Simulation summary

Within r²SCAN, TiSi4C5 (R3m) (at 4 GPa) is found to have a hole effective mass (harmonic mean over directions) of 0.699 m0.
Within GGA-PBE, chalcopyrite copper gallium diselenide (I-42d) is found to have a volume of 22.7 Å³ per atom. In the lab, CuGaSe2 (I-42d) shows a volume of 21.76 Å³/atom (293 K, diffraction).
Al4In7GaN12 (P3m1) was studied in PET-OMat-S (machine-learned potential) (remark: without LO-TO splitting), where its ω_max(Γ) equals 715 cm⁻¹.
Within GGA-PBE, HfZrB2 (P4/mmm) is found to have a volume of 14.4 Å³ per atom.
Within GGA-PBEsol, NiAgCu2 (P-3m1) (remark: doubtful) is found to have a net magnetic moment μ of 0.04 μB/atom.
Within GGA-PBEsol, 4H-silicon carbide (remark: without LO-TO splitting) is found to have an ω_max(Γ) of 908 cm⁻¹. Experiment gives SiC (3-layer polytype, F-43m) a highest zone-centre phonon of 795 cm⁻¹ (Raman).
Ti2CuAl3 (Cm) (ε_biax = -0.75% in the (010) plane) was studied in GGA-PBE, where its density of states N(E) averaged over approximately E_F ± 0.2 eV equals 0.742 states/eV per atom.
WNb (Pm-3m) was studied in MACE-MPA-0 (machine-learned potential), where its volume equals 17.1 Å³ per atom.